{"formula": "calcium selenate", "sg": "I4_1/a, no. 88", "xc": "r²SCAN", "formation energy [eV atom⁻¹]": -1.84, "experiment": "CaSeO4 (phase not stated): formation enthalpy -1120 kJ/mol, or -1.935 eV/atom"}
{"formula": "BaPtAl2 intermetallic", "sg": "Cmcm, no. 63", "xc": "PET-OMat-S (machine-learned potential)", "remark": "without LO-TO splitting", "highest-frequency Γ mode without LO–TO splitting [cm^-1]": 319}
{"formula": "KRuAlH6 (potassium ruthenium aluminum hydride)", "sg": "P312, no. 149", "xc": "PBEsol+DMFT", "long-time d-shell moment in the paramagnet (maximum over sites) [Bohr magnetons]": 0.000, "largest instantaneous d-shell magnetic moment [Bohr magnetons]": 1.220}
{"formula": "wurtzite cadmium(II) sulfide", "sg": "P6_3mc, no. 186", "case": "+0.5% [1-100] uniaxial strain", "xc": "GGA-PBEsol", "volume [A^3/atom]": 24.9, "experiment": "unstrained CdS (P63mc): volume 25.12 Å³/atom (diffraction)"}
{"formula": "H4MnNBr3", "sg": "P63", "xc": "PBEsol+SOC", "remark": "not the ground state", "maximum site-projected spin moment [Bohr magnetons]": 4.397, "maximum on-site orbital magnetic moment (absolute value) [Bohr magnetons]": 0.010}
{"formula": "Ag2Zn3Tl3 intermetallic", "sg": "R32, no. 155", "xc": "PET-OMat-S (machine-learned potential)", "remark": "without LO-TO splitting", "highest-frequency Γ mode without LO–TO splitting [cm^-1]": 158}
{"formula": "VSeTe", "sg": "P-3m1, no. 164", "xc": "r2SCAN+D3(BJ)", "volume [A^3/atom]": 22.9}
{"formula": "GaSiO3", "sg": "P-31m, no. 162", "xc": "MACE-MPA-0 (machine-learned potential)", "volume [A^3/atom]": 11.8}
{"formula": "EuNi2Ga", "sg": "P63/mmc", "xc": "r²SCAN", "formation energy [eV atom⁻¹]": -0.41}
{"formula": "ZrCrSb", "sg": "Pnma", "case": "-0.8% uniaxial strain along [010]", "xc": "SevenNet-l3i5 (machine-learned potential)", "strain energy [meV/atom]": 0.167, "uniaxial stress (+ tensile, − compressive) [GPa]": -0.332}
{"formula": "ZrPt2Si2", "sg": "I4/mmm", "case": "on the lattice of ZrNi2Si2", "xc": "r²SCAN", "near-Fermi-level density of states (DOS, window half-width ≈ 0.2 eV) [states/eV per atom]": 0.506}
{"formula": "Ti3Ta3Si4 (titanium tantalum silicide)", "sg": "Amm2, no. 38", "xc": "PET-OMat-S (machine-learned potential)", "lowest ω_opt(Γ) (< 0 if imaginary) [cm^-1]": 98.92}